Calculated properties

Task: estimate the MEAM (force field) result for Fe3CoMn3 (space group Cm, monoclinic) ((100) plane strained biaxially by +1%).
Answer: atomic volume 11.9 Å^3/atom

Task: estimate the PET-OMat-S (machine-learned potential) result for YHfFe4 (space group F-43m, cubic).
Answer: bulk modulus K 91 GPa

Task: estimate the PBE+U result for K2MnNiF7 (space group Imma, orthorhombic).
Answer: total magnetic moment per atom 0.18 Bohr magnetons per atom

Task: estimate the r2SCAN+D3(BJ) result for In3Ga2AlSb6 (space group Cm, monoclinic).
Answer: calculated minimum direct band gap 0.395 eV

Q: What does DFT-PBEsol give for ferroelectric lithium metaniobate (+1.6% uniaxial strain parallel to [0001])?
A: The lattice constant a is 5.111 Å, the cell length c is 14.04 Å, the theoretical density is 4.639 g/cc, the average nearest-neighbor distance is 1.916 Å, the shortest Nb nearest-neighbour distance is 1.882 Å and the largest Nb–ligand distance in the first coordination shell is 2.125 Å.
When unstrained LiNbO3 (R3c) is measured, the density is 4.64 g/cm³ (298 K). When unstrained LiNbO3 (ferroelectric rhombohedral, R3c) is measured, a = 5.149, c = 13.862 Å (hexagonal setting, X-ray powder diffraction).

Q: What does PET-MAD-S 1.6 (machine-learned potential) give for HfSi4C5 (space group R3m, rhombohedral)?
A: The atomic volume is 11.4 Å^3/atom.

Task: estimate the DFT-PBEsol result for In3Ga2As5 (space group R3m, rhombohedral) ((11-20) plane strained biaxially by +0.8%).
Answer: calculated E_gap 0.00 eV

Q: What does DFT-PBEsol give for Sn3SeTe2 (space group P-3m1) (at 4 GPa)?
A: The volume strain εV is -6.716 %.

Task: estimate the PBEsol+U result for K2LiVS4 (space group Fddd) (-1% biaxial strain in the (001) plane).
Answer: CBM effective mass 1.81 m_e

Q: What does DFT-r2SCAN give for Sn4PbSi3 (space group Pmm2, orthorhombic)?
A: The atomic volume is 29.6 Å^3/atom.

Task: estimate the DFT-r2SCAN result for A15 Ti3Ir ((111) plane strained biaxially by -1%).
Answer: atomic volume 15.6 Å^3/atom
Measurements on unstrained Ti3Ir (Pm-3n) find a volume of 15.71 Å³/atom (diffraction).

Q: What does RPBE give for PbSi3C4 (space group Pmm2)?
A: The mh* (harmonic average over directions) is 0.693 m_e.

Q: What does optB88-vdW give for hcp Au (space group P63/mmc) (+1% biaxial strain in the (11-20) plane) (remark: without LO-TO splitting)?
A: The top zone-centre optical mode is 143 cm-1.

Task: estimate the DFT-PBEsol result for HfTa2NbN4 (space group P-6m2, hexagonal) (+3.6% biaxial strain in (0001), no Poisson relaxation).
Answer: average DOS within approximately ±0.2 eV of the Fermi level 0.265 states/eV per atom, strain energy 64.86 meV per atom and average in-plane stress (σxx + σyy)/2 (tensile > 0) 25.15 GPa

Q: What does PW91 give for WMoCo6 (space group P-6m2, hexagonal) (at a pressure of 2.5 GPa)?
A: The total magnetic moment per atom is 0.20 Bohr magnetons per atom.

Task: estimate the LAK result for HgRuP2 (space group R3m, rhombohedral) (at a pressure of 6 GPa).
Answer: atomic volume 20.5 Å^3/atom